| Crystal | Symmetry | Method | Remark | Result | measured |
|---|---|---|---|---|---|
| BaGa2Te4 | P4/nbm | HISS | - | elastic constant C44 13.51 GPa; maximum phonon frequency at Γ (simulation cell) 246.8 cm^-1; Poisson's ratio νH in the Hill approximation 0.253; vL (polycrystal) 2.833 km/s; shear sound speed (polycrystalline) 1.629 km/s; Debye temperature derived from elastic moduli 164.1 K | - |
| Li3CeBi2 | P-3m1 | DFT (r2SCAN) | - | volume per atom 24 A^3/atom | volume 23.63 Å³/atom (200 K, diffraction) |
| orthorhombic HfTi2Fe3Al6 | Imm2, orthorhombic | hybrid DFT (HSE06) | doubtful | mh* (harmonic average over directions) 0.546 m₀ | - |
| tetragonal K3NbO4 | I4/mmm, tetragonal | DFT (LDA) | - | computed band gap 0.7 eV | - |
| tetragonal Cd4S3Te | P-4m2, tetragonal | DFT-PBEsol | doubtful | lattice thermal conductivity κL along c at 300 K 3.144 W m⁻¹ K⁻¹ | - |
| NaSrRhF6 | P312 | DFT (r2SCAN) | - | lowest zone-center optical phonon frequency (negative if imaginary) 48.26 cm^-1; average ε∞ 2.274; polarization-averaged long-wavelength refractive index 1.508; Δn (ne − no) -0.002 | - |
| tetragonal tungsten digermanide | I4/mmm, tetragonal | PET-OMat-S (machine-learned potential) | - | ΔHf 0.1 eV/atom | - |
| orthorhombic Cu2SiO3 | Cmc21, orthorhombic | DFT (r2SCAN) | doubtful | volume per atom 13 A^3/atom | - |
| tetragonal BaPdInAl2 | I4mm, tetragonal | SevenNet-l3i5 (machine-learned potential) | - | elastic constant C44 20.20 GPa; Poisson's ratio νH in the Hill approximation 0.365; vL (polycrystal) 3.687 km/s; shear sound speed (polycrystalline) 1.699 km/s; Debye temperature derived from elastic moduli 196.4 K | - |
| trigonal TaMo2SiC4 | P3m1, trigonal | SevenNet-l3i5 (machine-learned potential) | doubtful: it relaxed to a cell whose proportions differ from the given one's by over 8% | volume per atom 12 A^3/atom | - |
| tetragonal TiCo2Al3 | P4/mmm, tetragonal | hybrid DFT (HSE06) | without LO-TO splitting | highest optical phonon frequency at Γ 429 cm^-1 | - |
| tetragonal CaCo2Ge2 | I4/mmm, tetragonal | DFT (LDA) | - | density of states within about 0.2 eV of the Fermi energy 0.456 states/eV per atom | - |
| Sn4GeSi3 | Cm | r2SCAN+rVV10 | doubtful | effective mass of electrons 0.13 m₀ | - |
| monoclinic Cs5HBr4 | C2/m, monoclinic | r2SCAN-L | - | volume per atom 45 A^3/atom | - |
| TaMo2N3 | R32 | HSE12s | - | vL (polycrystal) 7.765 km/s; shear sound speed (polycrystalline) 4.375 km/s; Debye temperature derived from elastic moduli 671.2 K | - |
| tetragonal Li4BaN2 | I41/amd, tetragonal | vdW-DF2 | - | effective mass of electrons 0.32 m₀ | - |